Simulation summary

YBi<sub>2</sub>ScO<sub>8</sub> in C2 / r²SCAN+rVV10 / net magnetic moment μ: 0.0 μB/atom
Zn2GaPN4 in I-4, (101) surface / r2SCAN (remark: may be polar) / surface formation energy: 2.3 J m-2
gallia in P6<sub>1</sub>, (11-20) slab / r2SCAN / VBM depth below vacuum: 7.0 eV
MgMo5Zn4Al10 in I4/m, (312) surface / the study of adsorption in HSE06 (starting from r²SCAN's structures) / HSE06-calculated hydrogen adsorption energy ΔE_H: -0.83 eV / HSE06-calculated nitrogen adsorption energy ΔE_N: -1.75 eV / E<sub>ads</sub>(H) − E<sub>ads</sub>(N) (HSE06): 0.92 eV
Mo<sub>2</sub>GaB<sub>2</sub> in P4/mbm, (201) slab, slab: large / RPBE / energy of carbon adsorption with the revised Perdew–Burke–Ernzerhof (RPBE) functional: 2.05 eV / energy of oxygen adsorption with the revised Perdew–Burke–Ernzerhof (RPBE) functional: -0.98 eV / carbon adsorption energy minus oxygen adsorption energy calculated with the RPBE functional: 3.03 eV
In<sub>2</sub>HfBr<sub>6</sub> in Fm-3m, (111) slab / r2SCAN / VBM depth below vacuum: 6.8 eV
CsTlMgSnO4 in R3, ion: Mn2+ / a hybrid's calculation of manganese's light (HSE06 ΔSCF on r²SCAN+U's structure, scaled to measurement) / photon energy of Mn(II) emission: 2.3 eV
BaGa2Te2Se2 in Cccm / r²SCAN+rVV10 / atomic volume: 32 Å^3/atom
CaMgAl in Imma / r2SCAN / formation energy from the elements: -0.2 eV per atom
NaV2O5 in Pmmn / r2SCAN / shear modulus G: 39 GPa / modulus of elasticity: 96 GPa
Pt<sub>2</sub>BiSb in Pbcm / r²SCAN+rVV10 / atomic volume: 22 Å^3/atom
NdCo2Al in No. 12 / r2SCAN / formation energy from the elements: -0.2 eV per atom
γ-brass Co<sub>2</sub>Zn<sub>11</sub> / r2SCAN / largest atom-resolved magnetic moment: 0.86 μB / magnetization: 0.10 T / absolute value of the spin polarization at E<sub>F</sub>: 58 % / energy gain of the FM state over the most stable alternative spin configuration: 22 meV per magnetic atom
NiSi<sub>3</sub> in R-3m / r2SCAN / volumetric mass density: 3.77 g/cm^3 / energy above the convex hull of competing phases: 59 meV/atom / atomization energy per atom: 4.87 eV per atom / Fermi-level density of states: 0.18 per eV per atom
Zr<sub>5</sub>AgGa<sub>3</sub> in P6<sub>3</sub>/mcm, (0001) slab / r2SCAN / work function: 3.4 eV
RbHf<sub>7</sub>N<sub>8</sub> in R-3m / r2SCAN / shear modulus G: 128 GPa / modulus of elasticity: 318 GPa